Computed values

Crystal & Space group & Functional & Result & experimental value \\
\hline
WCo$_{2}$Ir & #63 & DFT (r2SCAN) & E$_{f}$ -0.1 eV atom⁻¹ & - \\
LiLaMo$_{6}$Se$_{6}$S$_{2}$ & #1 & r2SCAN+rVV10 & magnetic moment per atom 0.0 Bohr magnetons per atom & - \\
Li3WCu3P4 & P-43m & r2SCAN+rVV10 & volume per atom 16 A^3/atom & - \\
RbSc12In11Ta4Se36 & P-6m2 & r2SCAN+rVV10 & Wulff area fraction of the main facet family 67 %; flatness of the Wulff polyhedron 5; elongation of the equilibrium crystal habit 1; sphericity Ψ of the equilibrium particle shape 0.63; formation energy of a 5-nanometer particle -1.162 eV atom⁻¹ & - \\
farringtonite (magnesium phosphate) & - & DFT (r2SCAN) & volume per atom 12 A^3/atom & volume 12.24 Å³/atom (296 K, diffraction) \\
AcSnGe & #65 & DFT (r2SCAN) & volume per atom 30 A^3/atom & - \\
Sc$_{5}$Hf$_{2}$Ta$_{3}$Os$_{10}$(1 0 3) & #139 & DFT-PBEsol & surface formation energy 3.1 J m-2 & - \\
Sr2GaAl & Amm2 & r2SCAN+rVV10 & E$_{f}$ -0.3 eV atom⁻¹ & - \\
SrMo$_{2}$O$_{4}$(AsO$_{4}$)$_{2}$ & #14 & DFT (r2SCAN) & density 4.33 g/cc; energy relative to competing phases 23 meV atom⁻¹; atomisation energy per atom 5.09 eV atom⁻¹ & - \\
ordered HfGe$_{0.5}$Si$_{0.5}$(0 0 1) & #51 & DFT (r2SCAN) & work function φ 4.5 eV & - \\
Ni$_{3}$(Se$_{2}$O$_{7}$)(SeO$_{4}$)$_{2}$(0 0 1) & #15 & r2SCAN+U+rVV10 & semilocal electron affinity χ = E$_{vac}$ − E$_{C}$ 4.12 eV; semilocal IP 7.09 eV & - \\
cubic tricopper arsenide(1 1 0) & - & RPBE & E$_{ads}$(O) from RPBE 1.44 eV & - \\
Ta$_{5}$C$_{4}$H & #87 & DFT (r2SCAN) & volume per atom 11 A^3/atom & - \\
SrTh(BO3)2 & Pmn21 & hybrid DFT (HSE06) & calculated min. direct gap 6.76 eV; density 5.92 g/cc; energy relative to competing phases 39 meV atom⁻¹ & - \\
Hf7 N14 Na1 Sc6 & #148 & DFT (r2SCAN) & E$_{f}$ -2.0 eV atom⁻¹ & - \\
Sr$_{12}$Ga$_{14}$O$_{33}$ & #1 & hybrid DFT (HSE06) & volume per atom 17 A^3/atom & - \\